DFT results

| Crystal | Symmetry | System | Functional | Remark | Volume per atom [Å³/atom] | measured |
|---|---|---|---|---|---|---|
| Hf2ZrNbO8 | Pmm2, orthorhombic | +0.75% uniaxial strain along [100] | PBE | - | 11.2 | - |
| Ge3Si5 | Amm2 | - | PBEsol | - | 21.0 | - |
| SrHgPBr | Pmm2, orthorhombic | -1% uniaxial strain along [001] | PBE | - | 31.6 | - |
| CuAu-ordered InGaSb2 | P-4m2 | - | MACE-MPA-0 (machine-learned potential) | - | 32.9 | - |
| AlB6N4P3 | Cm, monoclinic | - | PET-MAD-S 1.6 (machine-learned potential) | doubtful: it relaxed to a cell whose proportions differ from the given one's by over 8% | 9.3 | - |
| ordered Sn0.5Ge0.5Se | R-3m, rhombohedral | +2.4% biaxial strain in the (0001) plane | PBE | - | 25.8 | - |
| In2AlP2As | P3m1, trigonal | - | MACE-MPA-0 (machine-learned potential) | - | 25.4 | - |
| Sn | P63/mmc, hexagonal | - | PBEsol | - | 35.0 | Sn (I41/amd): volume = 27.05 Å³/atom (diffraction) |
| KYAg8 | C2/m, monoclinic | - | PBE | - | 22.8 | - |
| SnSi2Ge3 | P3m1, trigonal | - | PBE | - | 24.7 | - |
| antifluorite Li2Te | Fm-3m, cubic | -3% uniaxial strain along [001] | PBEsol | - | 22.0 | unstrained Li2Te (Fm-3m): volume = 22.93 Å³/atom (diffraction) |
| HfO2 | P42/nmc, tetragonal | - | BLYP | - | 11.8 | HfO2 (P21/c): volume = 11.53 Å³/atom (diffraction) |